Simulation summary

Formula	Space group	Case	Functional	Result	experimental value
orthorhombic AgNO2	#44	-	r2SCAN+D3(BJ)	V/N 13.0 Å³ per atom	volume = 14.10 Å³/atom (diffraction)
Cd2SSe	P4/mmm	-	SevenNet-l3i5 (machine-learned potential)	V/N 22.4 Å³ per atom	-
chalcopyrite ZnSnP2	-	(110) facet, 6.0 Å film	HSE06@PBE	calculated Eg 0.68 eV	bulk ZnSnP2 (chalcopyrite, I-42d): band gap = 1.6 eV (direct, approximate value)
rhombohedral ZrSiC2	#160	(11-20) facet, 4.9 Å film	hybrid DFT (HSE06)	calculated Eg 0.46 eV	-
Sb2Se3	Pnma	sheet, 1 layer	PBE+D3(BJ)	ionization potential 5.16 eV	Sb2Se3 (orthorhombic, Pbnm setting, Pnma): ionisation energy = 5.13 eV ((100) face, XPS valence band edge and secondary electron cut-off)
Bi3Sb3Se3Te2S4	-	two-dimensional (2D) nanosheet	PET-OMat-S (machine-learned potential)	enthalpy of formation -0.27 eV atom⁻¹	-
SiGe	Pmma	-	GFN1-xTB (tight binding)	V/N 23.1 Å³ per atom	-
rhombohedral ordered InP0.8Sb0.2	#160	(11-20) facet, 4.2 Å film	vdW-DF-cx	electron affinity χ 3.51 eV	-